Computed values

## Hf3Zr3RuS (space group P1, no. 1)
HSE06 hybrid DFT results
calculated bandgap: 0.00 eV

## PtBiSe (space group P213)
r2SCAN meta-GGA results
unit-cell parameter a: 6.505 Å
experimental value: a = 6.42 Å

## AgInSe2(11-20) surface (space group P3m1, no. 156), film thickness 6.4 Å
DFT (PBEsol) results
IP: 5.34 eV

## Ga4Al4As7Sb (space group Cm)
r2SCAN meta-GGA results
unit-cell parameter a: 26.55 Å
length of lattice vector b: 4.055 Å
lattice constant c: 7.023 Å